Simulation summary

Formula & Symmetry & System & experimental value & Functional & Remark & Result \\
\hline
Ca$_{3}$BN$_{3}$ & P4/mmm & biaxially strained by -3.6% in the (001) plane, cell otherwise fixed & - & PBE+rVV10L & - & energy relative to the unstrained cell 27.89 meV/atom; mean in-plane stress, positive in tension -9.203 GPa \\
BaHgO2 & R-3m & -1.5% biaxial strain in the (0001) plane & - & DFT (PBEsol) & - & elastic constant C33 154.3 GPa; elastic constant C44 4.42 GPa; energy relative to the unstrained cell 2.402 meV/atom; mean in-plane stress, positive in tension -1.018 GPa; Poisson's ratio (Hill average) 0.406 \\
InMgBi & P4/nmm & - & - & SevenNet-0 (machine-learned potential) & - & volume 30 Å³/atom \\
Mo$_{3}$Ag & Pm$\bar{3}$m & - & - & DFT (PBEsol) & - & lowest optical phonon at the zone centre (negative if imaginary) 158.7 cm⁻¹; electron-phonon coupling constant λ 0.499; electrons' mean free path at 300 K 6.909 nm \\
CaGe & Cmcm & - & - & r2SCAN meta-GGA & - & volume 25 Å³/atom \\
yttrium dicarbide (YC$_{2}$) & P6/mmm & keeping the YB$_{2}$ lattice & - & DFT (PBE) & doubtful & mean Fermi velocity 6.575 10⁵ m/s \\
LiH & Fm-3m & - & shear modulus 35.6 GPa (powder, ultrasonic pulse-echo), Young's modulus 78.1 GPa (polycrystal, 298 K, 6Li isotope, ultrasound), C11 63.6 GPa (single crystal, ultrasonic sound velocity), C12 15 GPa (single crystal, ultrasonic), C44 46.37 GPa (single crystal, 298 K, 7Li isotope, adiabatic), Poisson's ratio 0.089 (polycrystal, 298 K, 7Li isotope, Voigt average of single-crystal constants, ultrasound) & PET-OMAD-S (machine-learned potential) & - & shear modulus (Hill average) 37.62 GPa; Young's modulus (Hill average) 84.55 GPa; elastic constant C11 87.13 GPa; elastic constant C12 12.62 GPa; elastic constant C44 37.86 GPa; Poisson's ratio (Hill average) 0.124 \\
TaNbRu$_{2}$ & P4/mmm & - & - & DFT (PBEsol) & - & elastic constant C13 198.3 GPa; elastic constant C33 352.9 GPa; elastic constant C44 80.24 GPa; Drude plasma energy (mean over directions) 5.765 eV; Drude plasma energy (in the basal plane) 5.833 eV; Drude plasma energy (along c) 5.626 eV \\